compound, symmetry, case, observed, method, remark, result
trigonal Bi₂CaMg₂, P-3m1, -, -, WC, -, me* 0.04 mₑ
zinc-blende GaSb, F-43m, -1.2% biaxial strain in the (001) plane, unstrained GaSb (F-43m): bulk modulus 57.92 GPa, PBEsol, -, bulk modulus B 55 GPa
trigonal lanthanum yttrium oxide, P3m1, under 1.5 GPa, -, PET-MAD-S 1.6 (machine-learned potential), -, V/N 14.8 Å³/atom
D022 Ga₃Ta, -, +2.4% biaxial (001) strain at constant perpendicular cell length, -, PBEsol, -, mean nearest-neighbour (NN) spacing 2.734 Å; shortest center-to-vertex distance in the Ta coordination polyhedron 2.734 Å; maximum first-shell Ta–neighbour separation r_max 2.898 Å
tetragonal NiRuSi₂, P4/mmm, -, -, PET-OMat-S (machine-learned potential), -, bulk modulus B 208 GPa
D03 AlCu₃, -, under 15 GPa, -, r2SCAN, -, DOS within ~0.2 eV of EF 0.245 states/eV per atom; average vF 12.36 10⁵ m/s; orientationally averaged unscreened plasma frequency 9.563 eV; ρ0λ averaged over transport directions 6.804 10⁻¹⁶ Ω m²
M'-YTaO4, P2/c, -, YTaO4 (C2/c): band gap 5.0 eV (transmittance), LDA, -, theoretical minimum direct band gap 4.400 eV
Nb2AlC MAX phase, P63/mmc, -3% biaxial strain in the (10-10) plane, "unstrained Nb2AlC (MAX phase, P63/mmc): a = 3.1, c = 13.8 Å; unstrained Nb2AlC (P63/mmc): density 6.34 g/cm³ (polycrystal)", PBEsol, -, c-axis length 13.43 Å; mass density 6.776 g/cm3; mean nearest-neighbour (NN) spacing 2.301 Å; shortest center-to-vertex distance in the Nb coordination polyhedron 2.142 Å; maximum first-shell Nb–neighbour separation r_max 2.181 Å; lattice strain perpendicular to the (10-10) planes 2.263 %
trigonal HgSe₂Zn, P3m1, -, -, PBEsol, -, elastic constant C44 16.77 GPa; Poisson's ratio (Hill) 0.349; longitudinal sound speed in the polycrystalline material 3.424 km s⁻¹; transverse sound velocity vt of the polycrystalline aggregate 1.650 km s⁻¹; Debye temperature from elastic constants 187.4 K
hcp Sc, P63/mmc, at 2 GPa, Sc (P63/mmc) at ambient pressure: highest zone-centre phonon 230.5 cm⁻¹ (inelastic neutron scattering), PBEsol, without LO-TO splitting, highest-frequency Γ mode without LO–TO splitting 248 1/cm
w-BN, P63mc, at 6 GPa, "BN (hexagonal (h-BN), P63/mmc): smallest direct gap 6.45 eV (film, doped, 300 K, photocurrent excitation spectroscopy)", PBE0, -, theoretical minimum direct band gap 10.78 eV
tetragonal indium, I4/mmm, -, volume 26.14 Å³/atom (diffraction), PBEsol, -, V/N 25.6 Å³/atom